First-principles data

Crystal & Space group & System & Method & Remark & Result & expt. \\
\hline
VMn2Si & Fm-3m & - & MACE-MPA-0 (machine-learned potential) & - & G_VRH 104.7 GPa; VRH Young's modulus 273.0 GPa; C11 361.3 GPa; C12 166.4 GPa; C44 109.9 GPa; ν (Hill average) 0.303 & - \\
Cu2Co3Ni3 & P4mm & - & MACE-MPA-0 (machine-learned potential) & - & C44 122.2 GPa & - \\
Cu3Au-type Cu3Pt & - & - & PBEsol & - & crystal density 12.96 g/cm3; mean nearest-neighbour distance 2.595 angstrom; unit-cell parameter a 3.670 angstrom; mean bond length between the Pt site and its 12 nearest neighbours 2.595 angstrom & a = 3.68 Å (cP4) \\
Hf2SSeTe2 & Cm & - & LDA & - & DOS within ~0.4 eV of E_F 0.222 states/eV per atom & - \\
Re3P & #121 & - & LAK & doubtful: it includes the strain energy of another functional's geometry & formation enthalpy 0.0 eV per atom & - \\
vacancy-ordered double perovskite cesium hexachlorotellurate & - & external pressure of 3 GPa & PBEsol & - & atomic volume 27 Å3/atom & Cs2TeCl6 (Fm-3m) at ambient pressure: volume 31.65 Å³/atom (diffraction) \\
HgMnF3 & Cmcm & - & PBE+U & - & total magnetic moment per atom 0.9 μ_B/atom & - \\
CuFeSe2O8 & C2/m & - & PBE+U & - & formation enthalpy -1.2 eV per atom & - \\
h-boron nitride & #194 & under +1.12% shear between [11-20] and [1-100] & PBE & doubtful & hole eff. mass (directional harmonic avg.) 0.948 m_0 & - \\
MnS (manganese monosulfide) & #194 & external pressure of 2.5 GPa & r²SCAN & - & maximum atom-resolved spin moment 3.658 μ_B & MnS (α, Fm-3m) at ambient pressure: ordered moment 5 μB (for Mn, 4.2 K) \\
ordered VS1.5Se0.5 & #187 & under biaxial strain of +1.5% in the (0001) plane & PBE+D3(BJ) & - & atomic volume 17 Å3/atom & - \\
InGaCuO4 & R3m & -1% uniaxial strain along [0001] & PBEsol & - & DOS within ~0.2 eV of E_F 0.277 states/eV per atom; spin polarisation near the Fermi level -87.55 %; maximum atom-resolved spin moment 0.614 μ_B; elastic strain energy 0.268 meV atom⁻¹; uniaxial stress (tension positive) -1.306 GPa & - \\
AlMn8Ta3 & #156 & - & PBE & - & maximum atom-resolved spin moment 1.030 μ_B & - \\
AgInSe2 (silver indium diselenide) & #129 & under biaxial strain of +3% in the (001) plane & RPBE & - & DOS within ~0.2 eV of E_F 0.315 states/eV per atom & - \\
SnMn2La2O9 & #12 & - & PBE+U & - & formation enthalpy -2.6 eV per atom & - \\
Ag5Eu & #191 & under biaxial strain of -0.5% in the (0001) plane & PBE & - & unit-cell parameter a 5.643 angstrom; lattice constant c 4.714 angstrom; crystal density 8.832 g/cm3; mean nearest-neighbour distance 2.909 angstrom; shortest Eu nearest-neighbour distance 3.258 angstrom; longest Eu–neighbour distance in the first coordination sphere 3.676 angstrom & unstrained Ag5Eu (CaCu5 type, P6/mmm): a = 5.62, c = 4.644 Å (powder) \\
Hf2Rh3Pt3B2 & P4mm & - & MACE-MPA-0 (machine-learned potential) & - & atomic volume 15 Å3/atom & - \\
rock-salt VC & Fm-3m & - & optB86b-vdW & - & formation enthalpy -0.5 eV per atom & formation enthalpy -105.1 kJ/mol (B1, 298 K) \\
In2GaAlN4 & P3m1 & - & LAK & - & atomic volume 14 Å3/atom & - \\
TaVS5 & I4mm & - & WC & - & DOS within ~0.2 eV of E_F 0.579 states/eV per atom & - \\
NiCo3Ge2 & #6 & - & PBEsol & - & formation enthalpy -0.3 eV per atom & - \\
ordered Hf0.25Ti0.75Si & #11 & P21/m atomic arrangement with 40% mixed pairs & PBE & - & formation enthalpy -0.8 eV per atom & - \\
SrIn2Si2 & I4/mmm & - & PET-OMat-S (machine-learned potential) & - & atomic volume 25 Å3/atom & - \\
HgCl (dimercury dichloride) & #141 & - & PBE & doubtful & DOS within ~0.2 eV of E_F 0.435 states/eV per atom & - \\
ZrHf2Ge3N8 & #1 & constrained to the Hf2ZrSi3N8 lattice & PBEsol & doubtful & hole eff. mass (directional harmonic avg.) 2.386 m_0 & - \\
GeSi2O6 & #5 & under biaxial strain of +0.5% in the (001) plane & rigid-ion Morse (force field) & - & atomic volume 14 Å3/atom & - \\
Sn3PtGd & #221 & - & PBE+U & - & atomic volume 24 Å3/atom & - \\
Ni2Pt3Cu5 & #10 & - & MACE-MPA-0 (machine-learned potential) & - & atomic volume 13 Å3/atom & - \\
rock-salt AgBr & Fm-3m & - & PBEsol & - & unit-cell parameter a 5.674 angstrom; crystal density 6.826 g/cm3; mean nearest-neighbour distance 2.837 angstrom; shortest Ag nearest-neighbour distance 2.837 angstrom; longest Ag–neighbour distance in the first coordination sphere 2.837 angstrom & a = 5.77 Å (sodium chloride structure, 298 K), density 6.47 g/cm³ (face centered cubic) \\
PtSiCSn & #156 & - & vdW-DF2 & - & atomic volume 19 Å3/atom & - \\
Ti3WSi3Ge & #6 & biaxially strained by +2.4% in the (001) plane, cell otherwise fixed & PET-OMat-S (machine-learned potential) & - & elastic strain energy 15.63 meV atom⁻¹; mean in-plane stress (negative in compression) 6.360 GPa & - \\
MgZnTe2 & P3m1 & +4.5% biaxial strain in the (11-20) plane, other dimensions held & LAK & - & theoretical lowest direct band-gap energy E_dir 1.466 eV & - \\